{"compound": "cubic BaF2", "system": "initialized in the C2/m phase", "lab value": "band gap 10.59 eV (fluorite, low temperature)", "method": "r2SCAN", "calculated band gap [eV]": 7.41}
{"compound": "Fe6Al3VSi2 (iron aluminum vanadium silicide)", "space_group": "Cmmm, No. 65", "method": "HISS", "calculated band gap [eV]": 0.00}
{"compound": "BaSrHf2O6 (barium strontium hafnium oxide)", "space_group": "R3, No. 146", "method": "DD-RSH-CAM", "calculated band gap [eV]": 7.55}
{"compound": "C6Si5Sn", "space_group": "P3m1, No. 156", "method": "GFN1-xTB (tight binding)", "calculated band gap [eV]": 1.84}
{"compound": "CdBi2PbO6 (cadmium bismuth lead oxide)", "space_group": "R3, No. 146", "method": "LDA", "calculated band gap [eV]": 1.97}
{"compound": "Ca-Mg-Ga compound CaMg2Ga4", "space_group": "I4/mmm, No. 139", "method": "HSE06", "calculated band gap [eV]": 0.00}
{"compound": "Mg-Cu-Sn compound MgCu2Sn", "space_group": "P4/mmm, No. 123", "method": "WC", "calculated band gap [eV]": 0.00}
{"compound": "KInO2 (potassium indium oxide)", "space_group": "R3m, No. 160", "method": "HSEsol", "calculated band gap [eV]": 3.82}
{"compound": "PbCu2O3 (lead copper oxide)", "space_group": "Cmmm, No. 65", "system": "in the BaCu2O3 lattice", "method": "HSE06", "calculated band gap [eV]": 0.00}
{"compound": "CdHgS3SeZn2", "space_group": "Pm, No. 6", "method": "evGW0@r²SCAN", "calculated band gap [eV]": 1.63}
{"compound": "ZrOsGa", "space_group": "P-62m", "method": "HSE06", "calculated band gap [eV]": 0.00}
{"compound": "AsB5P2Sb2", "space_group": "C2, No. 5", "method": "HSE06", "calculated band gap [eV]": 1.68}
{"compound": "Cd4TaNbN6 (cadmium tantalum niobium nitride)", "space_group": "C2, No. 5", "method": "r2SCAN", "calculated band gap [eV]": 1.25}
{"compound": "LiAgGa2Te4 (lithium silver gallium telluride)", "space_group": "I-42m, No. 121", "method": "HSE06", "calculated band gap [eV]": 1.09}
{"compound": "Sc-Zn-Al compound Sc2ZnAl3", "space_group": "Pmm2, No. 25", "method": "r²SCAN+SOC", "calculated band gap [eV]": 0.00}
{"compound": "Ca-Au-Li compound CaAuLi", "space_group": "Imm2, No. 44", "system": "at 6 GPa", "lab value": "CaAuLi (Pnma) at ambient pressure: band gap 0 eV (metallic, no gap)", "method": "HSE06", "calculated band gap [eV]": 0.00}
{"compound": "NiCN2", "space_group": "R-3m", "system": "-4.5% biaxial strain in the (0001) plane", "method": "r²SCAN+rVV10", "calculated band gap [eV]": 1.20}
{"compound": "SrSn5", "space_group": "P6/mmm", "method": "r2SCAN", "calculated band gap [eV]": 0.00}
{"compound": "Fe-Co-Ni compound Fe3CoNi", "space_group": "Cmcm, No. 63", "method": "HSE06", "remark": "doubtful: it relaxed to a cell whose proportions differ from the given one's by over 8%", "calculated band gap [eV]": 0.00}
{"compound": "GeO6Sc2Zn", "space_group": "R3, No. 146", "method": "HISS+SOC", "calculated band gap [eV]": 6.42}
{"compound": "FrCsTiCl6 (francium cesium titanium chloride)", "space_group": "F-43m, No. 216", "method": "HSE06", "calculated band gap [eV]": 3.63}
{"compound": "Sr2SiO4", "space_group": "P21/m", "system": "at 4 GPa", "method": "HSE06", "calculated band gap [eV]": 6.60}
{"compound": "Ba-Sr-Pd-Sn compound BaSrPd4Sn4", "space_group": "P-1, No. 2", "method": "r2SCAN", "calculated band gap [eV]": 0.00}
{"compound": "Hg2Al3GaSe4 (mercury aluminum gallium selenide)", "space_group": "Cm, No. 8", "method": "DD-RSH-CAM", "remark": "doubtful: the cells may differ in a second way, such as a distortion that only some of them made, so their differences needn't come from the stated change", "calculated band gap [eV]": 1.79}
{"compound": "ClF3H2Na2", "space_group": "Pm, No. 6", "system": "biaxial ε_∥ = +3%, (001) plane", "method": "PBEsol", "calculated band gap [eV]": 4.95}
{"compound": "HgPbF6", "space_group": "R-3", "method": "PBEsol", "calculated band gap [eV]": 1.27}
{"compound": "TiPtSi (titanium platinum silicide)", "space_group": "F-43m, No. 216", "method": "HSE06", "calculated band gap [eV]": 1.64}
{"compound": "HgSe (mercury selenide)", "space_group": "P3_221, No. 154", "system": "uniaxial strain ε = -2.25% along [1-100]", "lab value": "unstrained HgSe (F-43m): band gap 0.0 eV (zero-gap material)", "method": "GLLB-SC", "calculated band gap [eV]": 2.24}
{"compound": "In2Te2BrI", "space_group": "Cm", "method": "HSE06+D3", "calculated band gap [eV]": 2.04}
{"compound": "Ba2ZrPtO6 (barium zirconium platinum oxide)", "space_group": "Fm-3m, No. 225", "method": "HSE06", "calculated band gap [eV]": 3.30}
{"compound": "NaCsTe (sodium cesium telluride)", "space_group": "F-43m, No. 216", "method": "AK13", "calculated band gap [eV]": 5.27}
{"compound": "RuPt", "space_group": "P4/mmm", "system": "on the lattice of FePt", "method": "HSE06", "calculated band gap [eV]": 0.00}